HSE06 predicts that cooperite (platinum(II) sulfide) (biaxial ε$_∥$ = -1.6%, (110) plane) has a computed E$_g$ (direct) of 1.911 eV, a strain energy per atom of 4.832 meV atom⁻¹ and an average in-plane stress (tensile positive) of -2.584 GPa. In experiments on unstrained PtS (P42/mmc), the optical gap is 0.8 eV (300 K, direct).
LDA+SOC gives gallium(II) sulfide (space group #166) (-2% axial strain in the [11$\bar{2}$0] direction) a computed E$_g$ (direct) of 1.557 eV. When GaS (3-layer polytype, R-3m) is measured, the band gap is 2.55 eV (film, room-temperature photoluminescence).
B1WC gives pyroxene-type BiGaO$_3$ (biaxial ε$_∥$ = +0.75%, (010) plane) a computed E$_g$ (direct) of 3.075 eV.
PBEsol+D3(BJ) predicts that Mg$_3$NSb (space group #221) has a computed E$_g$ (direct) of 0.930 eV. As measured, Mg3NSb (Pm-3m) has a smallest direct gap of 1.3 eV (film, 295 K, optical absorption onset).
HSE06+D3(BJ) predicts that Sn3PtS6Se2 (space group P3m1) has a computed E$_g$ (direct) of 2.190 eV.
HSE06+D3(BJ) gives AgNCO (space group #63) a computed E$_g$ (direct) of 3.681 eV.
HSE06 predicts that magnesium orthogermanate (space group #227) (+3.6% axial strain in the [001] direction) has a computed E$_g$ (direct) of 5.058 eV. As measured, Mg2GeO4 (spinel, Fd-3m) has an optical gap of 5.1 eV (film, spectroscopic ellipsometry).
PBEsol0 gives Be2Zn3CdSe2Te4 (space group C2) (+2% uniaxial strain along [100], other dimensions held) a computed E$_g$ (direct) of 2.604 eV.
r²SCANh predicts that vacancy-ordered double perovskite cesium zirconium bromide has a computed E$_g$ (direct) of 3.879 eV. In the lab, Cs2ZrBr6 (Fm-3m) shows an optical gap of 3.76 eV (nanostructure, UV-visible absorption onset).
HSE06 gives 6H-zinc sulfide (P = 3 GPa) a computed E$_g$ (direct) of 3.492 eV. When ZnS (6H, P63mc) at ambient pressure is measured, the band gap is 3.84 eV.
DD-PBE0 gives GaSeCl (space group #11) (using the GaSCl cell parameters) a computed E$_g$ (direct) of 4.116 eV.
SCAN gives NaAsSe3 (space group C2/m) a computed E$_g$ (direct) of 1.425 eV.
GW (G0W0 from HSE06) predicts that barium aluminum niobate (space group #225) (using the Ba$_2$AlBiO$_6$ cell parameters) has a computed E$_g$ (direct) of 5.055 eV.
r²SCAN gives WMoSe$_3$Te (space group #156) a computed E$_g$ (direct) of 1.316 eV.
MGGAC gives sodium tin bromide (space group #36) a computed E$_g$ (direct) of 2.981 eV.
PBEsol predicts that Cs$_2$SiCl$_5$Br (space group #107) has a computed E$_g$ (direct) of 2.809 eV.
HSE06 gives InGaO$_3$ (space group #161) ((0001) biaxial strain, ε$_∥$ = +1.5%, ε$_⊥$ = 0) a computed E$_g$ (direct) of 3.239 eV. As measured, unstrained InGaO3 (β-Ga2O3 type, C2/m) has a band gap of 3.3 eV (approximate).
HSE06 gives GaAl$_4$As$_2$Bi$_3$ (space group #119) (using the GaAl$_4$As$_2$Sb$_3$ cell parameters) a computed E$_g$ (direct) of 0.971 eV.
HSE06 predicts that ordered Mg$_{0.75}$Hg$_{0.25}$Te (space group #215) (P = 8 GPa) has a computed E$_g$ (direct) of 2.228 eV.
HISS predicts that In$_6$PSb$_5$ (space group #25) has a computed E$_g$ (direct) of 0.481 eV.
GW (G0W0 from HSE06) predicts that AgCNSe (space group #58) has a computed E$_g$ (direct) of 3.722 eV.
mBJ predicts that ordered In$_{0.8}$Al$_{0.2}$N (space group #44) (-1.2% axial strain in the [010] direction) has a computed E$_g$ (direct) of 1.092 eV.
M11-L gives Al2Te3 (space group Cc) (at 1 GPa) a computed E$_g$ (direct) of 2.123 eV. When Al2Te3 (hexagonal, P63mc) at ambient pressure is measured, the band gap is 2.3 eV.
HISS predicts that RbKS$_5$ (space group #8) (P = 4.5 GPa) has a computed E$_g$ (direct) of 2.664 eV.